Computed values

formula, symmetry, method, remark, K/G, compressional wave velocity [km/s], sound velocity vT (shear mode) [km/s], average sound velocity [km/s], ΘD [K], minimum lattice thermal conductivity κ_min [W/(m·K)], experiment
sodalite-type Li4Al3Ge3O12Br, -, r2SCAN, -, 1.85, 5.58, 3.13, 3.48, 430, 1.1, -
ordered SrHf0.5Zr0.5O3, Fm-3m, r2SCAN, -, 1.67, 6.94, 4.00, 4.44, 547, 1.4, -
CaRhPd, Imma, r2SCAN, "metallic, and in good metals electrons carry most of the heat", 2.37, 4.96, 2.58, 2.89, 327, 0.82, -
TaW3, R-3m, r2SCAN, "metallic, and in good metals electrons carry most of the heat", 2.23, 5.00, 2.65, 2.96, 347, 0.89, -
Sr4MgSb3O12, Im-3m, r2SCAN, "metallic, and in good metals electrons carry most of the heat", 1.60, 6.72, 3.93, 4.36, 548, 1.4, -
Zn2V4O9, P-1, r2SCAN+U, -, 2.54, 7.68, 3.90, 4.37, 603, 1.8, -
TiNbO4, P-1, r2SCAN+U, -, 2.65, 7.64, 3.83, 4.30, 570, 1.7, -
B20 iron germanide, -, r2SCAN, -, 1.60, 4.89, 2.86, 3.17, 399, 1.1, "Debye temperature = 390 K (cubic B20, single crystal, calorimetric, low-temperature specific heat); FeGe (P6/mmm): mean speed of sound = 3.06 km/s (powder, 298 K, 57Fe nuclear inelastic scattering)"
SrCaSb, I4/mmm, r2SCAN+rVV10, -, 1.29, 4.28, 2.64, 2.91, 268, 0.51, -
Ag5F, Cm, r2SCAN, "metallic, and in good metals electrons carry most of the heat", 5.03, 3.47, 1.37, 1.56, 182, 0.54, -
Mg3Rh4Cu, Pmmm, r2SCAN, "metallic, and in good metals electrons carry most of the heat", 2.14, 5.38, 2.89, 3.22, 397, 1.1, -
La5Ni2Sn, I4/mcm, r2SCAN, "metallic, and in good metals electrons carry most of the heat", 7.64, 2.85, 0.95, 1.08, 106, 0.28, -
Mg4ZnIn7, P-3m1, r2SCAN, "metallic, and in good metals electrons carry most of the heat", 3.34, 3.40, 1.57, 1.77, 185, 0.45, -
plutonium monosulfide, R-3m, r2SCAN, "metallic, and in good metals electrons carry most of the heat", 1.38, 3.83, 2.32, 2.57, 272, 0.60, -
Ti3Ni2RhGa3, P-62m, r2SCAN, "metallic, and in good metals electrons carry most of the heat", 2.29, 5.90, 3.10, 3.46, 428, 1.2, -
Pt4Cu3B3, I-43d, r2SCAN, "metallic, and in good metals electrons carry most of the heat", 5.06, 4.46, 1.77, 2.00, 262, 0.86, -